According to vdW-DF-cx, D019 YAl3 in P63/mmc has an E_f of -0.46 eV per atom. When it is measured, the formation enthalpy is -186 kJ/mol (give or take 0.019, at 298 K, by high-temperature Calvet calorimetry). At the revPBE level, spinel zinc gallate in No. 227 shows a high-frequency dielectric constant of 4.31. When it is measured, the electronic permittivity is 3.78 (single crystal, infrared ellipsometry). According to MS2, zinc-blende GaAs in F-43m (remark: without LO-TO splitting) has a highest optical phonon frequency at Γ of 268 cm^-1. In the lab, GaAs (F-43m) shows a highest zone-centre phonon of 267.5 cm⁻¹ (zone-centre TO phonon). According to optB86b-vdW, Rb2CuCl4 in Cmce has an E_f of -1.56 eV per atom. At the GGA-PBEsol level, InAlP2 in No. 122 shows a lattice parameter a of 5.668 Å and a lattice constant c of 11.304 Å. According to r²SCAN+D4, BiMg2VO6 in No. 62 has an E_f of -2.53 eV per atom. According to PBE+U, wolframite-type manganese molybdate in No. 13 (remark: of the electrons alone, at long wavelengths) has an index of refraction (n) of 2.39 and an optical anisotropy Δn of 0.252. Measurements on MnMoO4 (C2/m) find a refractive index of 2.11 (mean index, strongly birefringent). According to B3LYP, calcite calcium carbonate in No. 167 has an average volume per atom of 12.6 A^3/atom. Experimentally, it has a volume of 12.26 Å³/atom (diffraction). According to DFT-LDA, cubic zirconia in No. 225 has an average volume per atom of 10.6 A^3/atom. In experiments on it, the volume is 10.99 Å³/atom (diffraction). At the GGA-PBEsol level, Y2Mo4O15 in No. 14 shows a lattice parameter a of 6.768 Å, a b-axis lattice constant of 9.587 Å, a lattice constant c of 10.599 Å and a lattice angle β of 105.11 degrees. When Y2Mo4O15 (P21/c) is measured, a = 6.811, b = 9.583, c = 10.512 Å (monoclinic, single crystal, 293 K, single-crystal X-ray diffraction, on the paper's own axes). At the revPBE level, Na2MnGe2Se6 in No. 140 (remark: in its own antiferromagnetic order) shows a magnetic moment per atom of 0.00 μ_B/atom. At the PBE+D3 level, CsLu7S11 in Cmce shows an E_f of -2.07 eV per atom. At the PBE0 level, skutterudite CeFe4P12 (geometry optimized with r2SCAN) shows a calculated E_gap of 1.84 eV. When it is measured, the band gap is 0.1 eV (filled skutterudite, NMR). At the rev-vdW-DF2 level, LuNi in No. 62 shows a lattice parameter a of 6.832 Å, a b-axis lattice constant of 4.057 Å and a lattice constant c of 5.291 Å. According to optB86b-vdW, Zr2InC MAX phase has an elastic modulus C33 of 225 GPa, an elastic modulus C44 of 76.5 GPa and an elastic modulus C66 of 96.3 GPa. At the GGA-PBEsol level, TiOCl (titanium(III) oxychloride) in No. 59 shows an E_f of -2.42 eV per atom. In the lab, TiOCl (Pmmn) shows a formation enthalpy of -761.5 kJ/mol (FeOCl type, 298 K).